Cu3Au-type SnPt₃ by DFT (PBEsol) → average volume per atom 16.5 Å3/atom; vs experiment: volume 16.00 Å³/atom (diffraction)
orthorhombic VTiSi₂ (Pmmm, No. 47) by DFT (PBE) → average volume per atom 13.8 Å3/atom
tetragonal ZrHf₃O₈ (P4̄m2, No. 115), biaxially strained by -2.4% in the (001) plane by PET-OMAD-S (machine-learned potential) → average volume per atom 10.5 Å3/atom
rhombohedral Ga₂O₃ (gallium oxide) (R3̄, No. 148) by SevenNet-0 (machine-learned potential) → average volume per atom 10.5 Å3/atom; vs experiment: Ga2O3 (C2/m): volume 10.44 Å³/atom (273 K, diffraction)
alpha-NaVO3 (C2/c), -0.5% biaxial strain in the (100) plane by DFT (PBEsol) → average volume per atom 14.0 Å3/atom; vs experiment: unstrained NaVO3 (Cc): volume 13.74 Å³/atom (diffraction)
CuPt-ordered AlGaAs₂, ε_[0001] = +1.5%, uniaxial by DFT (PBE) → average volume per atom 24.0 Å3/atom
TiP-type zirconium monoarsenide (P6₃/mmc, No. 194) by PET-OMat-S (machine-learned potential) → average volume per atom 20.6 Å3/atom; vs experiment: volume 20.16 Å³/atom (diffraction)
tetragonal VWO₄ (I4̄m2, No. 119), initial structure: I4̄m2 by PET-OMat-S (machine-learned potential) → average volume per atom 12.7 Å3/atom
YLu2ScO6 (R3), +0.5% biaxial strain in the (11-20) plane by DFT (PBEsol) → average volume per atom 14.1 Å3/atom
orthorhombic ZnLiF₃ (Cmcm, No. 63) by DFT (PBE) → average volume per atom 10.8 Å3/atom
trigonal Sn₆O (P3̄1m, No. 162) by CHGNet 0.3.0 (machine-learned potential) → average volume per atom 24.8 Å3/atom
trigonal Al₂LaGe₂ (P3̄m1, No. 164), biaxially strained by +1.5% in the (0001) plane by PET-MAD-S 1.6 (machine-learned potential) → average volume per atom 22.8 Å3/atom; vs experiment: unstrained Al2LaGe2 (P-3m1): volume 22.43 Å³/atom (diffraction)
orthorhombic GaInAs₂ (Aem2, No. 39), ε_[001] = -1%, uniaxial by r2SCAN meta-GGA → average volume per atom 25.4 Å3/atom
rutile vanadium dioxide by DFT (PBEsol) → average volume per atom 9.6 Å3/atom; vs experiment: volume 9.77 Å³/atom (diffraction)
rhombohedral BiNaO₂ (R3̄m, No. 166), biaxially strained by +1.5% in the (101̄0) plane by SevenNet-0+D3(BJ) (machine-learned potential) → average volume per atom 15.2 Å3/atom; vs experiment: unstrained BiNaO2 (C2/c): volume 15.60 Å³/atom (diffraction)
orthorhombic Ir₅Ru₃ (Amm2, No. 38), biaxially strained by +2.4% in the (001) plane by PET-OMat-S (machine-learned potential) → average volume per atom 14.7 Å3/atom
rhombohedral ZnCdTe₂ (R3m, No. 160) by PBEsol+D3 → average volume per atom 30.6 Å3/atom
rhombohedral AlGaIn₂Se₆ (R3, No. 146), ε_[112̄0] = -1%, uniaxial by DFT (PBE) → average volume per atom 24.1 Å3/atom
tetragonal LiH₂N (P4₂/ncm, No. 138) by PBE+D3 → average volume per atom 6.9 Å3/atom; vs experiment: LiH2N (I-4): volume 8.15 Å³/atom (diffraction)
trigonal AlInGa₂As₄ (P3m1, No. 156) by DFT (PBEsol) → average volume per atom 24.1 Å3/atom
Pd2Ni2GeSi3 (Pm), -0.75% uniaxial strain along [001] by MACE-MPA-0 (machine-learned potential) → average volume per atom 13.7 Å3/atom
orthorhombic Al₃InPd₂ (Fmm2, No. 42) by vdW-DF → average volume per atom 18.6 Å3/atom
orthorhombic Sn₂InCuO₆ (Amm2, No. 38) by r2SCAN meta-GGA → average volume per atom 13.4 Å3/atom
trigonal GaScYN₃ (P3m1, No. 156) by PET-OMAD-S+D3(BJ) (machine-learned potential) → average volume per atom 11.3 Å3/atom
MgZn5O6 (P3m1) by r2SCAN meta-GGA → average volume per atom 11.9 Å3/atom
monoclinic Hg₂CdTe₃ (C2, No. 5), ε_[100] = -0.75%, uniaxial by PET-OMAD-S (machine-learned potential) → average volume per atom 30.0 Å3/atom
orthorhombic CoIrRuTa (Pmmm, No. 47), biaxially strained by -1% in the (100) plane by r2SCAN meta-GGA → average volume per atom 13.7 Å3/atom
1T-ferrous chloride by rev-vdW-DF2 → average volume per atom 20.3 Å3/atom; vs experiment: FeCl2 (R-3m): volume 21.91 Å³/atom (diffraction)
cubic NiPtSi (F4̄3m, No. 216), P = 15 GPa by r2SCAN meta-GGA → average volume per atom 13.4 Å3/atom
orthorhombic HgPbSSe (Pmm2, No. 25), P = 6 GPa by PET-OMat-S (machine-learned potential) → average volume per atom 23.7 Å3/atom
monoclinic ReMo₃S₅Se₃ (Pm, No. 6) by GFN1-xTB (tight binding) (remark: doubtful: it relaxed to a cell whose proportions differ from the given one's by over 8%) → average volume per atom 18.5 Å3/atom
tetragonal Pb₂SSe (P4/mmm, No. 123) by DFT (PBE) → average volume per atom 28.5 Å3/atom